{"formula": "rhombohedral YIn2AlO6", "sg": "R3", "xc": "DFT (PBEsol)", "remark": "doubtful", "reciprocal of the direction-averaged inverse hole effective mass [m_e]": 1.978}
{"formula": "MgZnO2", "sg": "Pmc21", "xc": "SevenNet-l3i5 (machine-learned potential)", "compression modulus [GPa]": 120}
{"formula": "rhombohedral HgZnSeTe (11-20) surface", "sg": "R3m", "case": "6.6 Å thick film", "xc": "DFT (PBE)", "⟨d_NN⟩ [Å]": 2.571, "z_max − z_min of the slab's atomic positions [Å]": 5.108, "shortest nearest-neighbor distance [Å]": 2.456}
{"formula": "tetragonal WRuO4", "sg": "P-421m", "case": "neutral O vacancy (next to 2 Ru and 1 W), 24-atom cell, μ_i = μ_i(pure element)", "xc": "DFT (r2SCAN)", "remark": "doubtful: the cell isn't fully relaxed", "E_form [eV]": 4.28}
{"formula": "orthorhombic In2AlAs2Sb", "sg": "Imm2", "case": "neutral Al vacancy, 30-atom supercell", "xc": "PBEsol0", "total spin moment m_s of the cell [μ_B]": 1, "largest local spin magnetic moment μ_spin [μ_B]": 0.106}
{"formula": "trigonal InGaAlP3", "sg": "P3m1", "case": "neutral Ga on the In site (site 2 of 2), 36-atom supercell", "xc": "HSE06@PBE", "theoretical widest band gap in the vicinity of the Fermi level [eV]": 1.743, "theoretical gap between the highest occupied and lowest unoccupied levels [eV]": 1.743}
{"formula": "rhombohedral MnCoSn2O6", "sg": "R3", "xc": "SevenNet-l3i5 (machine-learned potential)", "remark": "not the ground state", "compression modulus [GPa]": 142}
{"formula": "orthorhombic Co2Ni3Al5", "sg": "Cmmm", "case": "neutral Al on the Ni site (site 1 of 2), 40-atom supercell", "xc": "DFT (PBEsol)", "mean outward displacement of first-shell atoms from the defect site [Å]": 0.115, "largest host-atom relaxation distance [Å]": 0.143}
{"formula": "monoclinic Sn4GeSeTe4", "sg": "Cm", "case": "neutral Se on the Sn site (site 4 of 4), 30-atom supercell", "xc": "hybrid DFT (HSE06)", "theoretical widest band gap in the vicinity of the Fermi level [eV]": 0.222}
{"formula": "orthorhombic InGa2As3 (1 0 0) surface", "sg": "Imm2", "case": "6.1 Å thick film", "xc": "DFT (LDA)", "theoretical smallest valence-to-conduction band gap at the same k-point [eV]": 0.722}
{"formula": "cubic Ti2ReRu (1 1 0) surface", "sg": "Fm-3m", "case": "8.8 Å thick film", "xc": "DFT (PBE)", "density of electronic states g(E) within roughly 0.2 eV on either side of the Fermi level [states/eV per atom]": 1.014}
{"formula": "AlGaMgO4", "sg": "R3m", "case": "(11-20) surface, 6.3 Å film", "xc": "HSEsol", "conduction band minimum below the vacuum level [eV]": 3.32}
{"formula": "rhombohedral Al3BiO6", "sg": "R3", "xc": "SCAN", "reciprocal of the direction-averaged inverse hole effective mass [m_e]": 1.703}
{"formula": "monoclinic Y2Lu2S3O3", "sg": "C2", "xc": "DFT (PBEsol)", "remark": "doubtful: it includes the strain energy of another functional's geometry", "formation energy referenced to the R32 phases of YLuO3 and YLuS3 [meV per atom]": 121.3}
{"formula": "tetragonal AgCuAl (1 0 0) surface", "sg": "I4mm", "case": "4.7 Å thick film", "xc": "DFT (PBE)", "⟨d_NN⟩ [Å]": 2.594, "z_max − z_min of the slab's atomic positions [Å]": 3.361, "shortest nearest-neighbor distance [Å]": 2.501}
{"formula": "L12 Ag3Mg", "xc": "DFT (PBE)", "cell length a [Å]": 4.161, "volumetric mass density [g/cm3]": 8.018, "⟨d_NN⟩ [Å]": 2.942, "shortest nearest-neighbor distance [Å]": 2.942, "lab value": "a = 4.109 Å (diffraction)"}
{"formula": "B1 tantalum monocarbide", "xc": "DFT (PBE)", "density of electronic states g(E) within roughly 0.4 eV on either side of the Fermi level [states/eV per atom]": 0.322}
{"formula": "monoclinic MgCdZn2O4 (0 1 0) surface", "sg": "Cm", "case": "5.1 Å thick film", "xc": "HSE06@PBE", "conduction band minimum below the vacuum level [eV]": 4.10}
{"formula": "monoclinic WSeTe", "sg": "Pm", "xc": "r2SCAN+D3(BJ)", "ΔH_f [eV per atom]": -0.34}
{"formula": "GaAl3PAs3", "sg": "R3m", "case": "(11-20) surface, 10.0 Å film", "xc": "DFT (PBE)", "ionization energy [eV]": 5.31}
{"formula": "monoclinic TlAlBr4", "sg": "C2/m", "case": "atomically thin sheet, 1 layer thick", "xc": "DFT (LDA)", "conduction band minimum below the vacuum level [eV]": 4.02}
{"formula": "rhombohedral ordered PbS0.6Se0.4 (11-20) surface", "sg": "R-3m", "case": "6.3 Å thick film", "xc": "PET-OMAD-S (machine-learned potential)", "surface energy γ [J/m2]": 0.62}
{"formula": "tetragonal tin", "sg": "I41/amd", "xc": "DFT (PBE)", "cell length a [Å]": 4.705, "cell length c [Å]": 6.650, "volumetric mass density [g/cm3]": 5.357, "⟨d_NN⟩ [Å]": 2.880, "average distance between Sn and its 4 nearest neighbours [Å]": 2.880, "lab value": "Sn (phase not stated): density = 7.3 g/cm³ (293 K, higher of two allotrope values)"}
{"formula": "orthorhombic TaNb2Co8Ni", "sg": "Pmm2", "case": "Mn atom occupying a Co lattice site (site 4 of 8), 12.5% Mn doping", "xc": "DFT (PBE)", "cell length a [Å]": 3.639, "unit-cell edge length b [Å]": 3.667, "cell length c [Å]": 10.95, "mean distance between the dopant and its 12 nearest neighbours [Å]": 2.591, "change in cell volume per atom [%]": 0.543}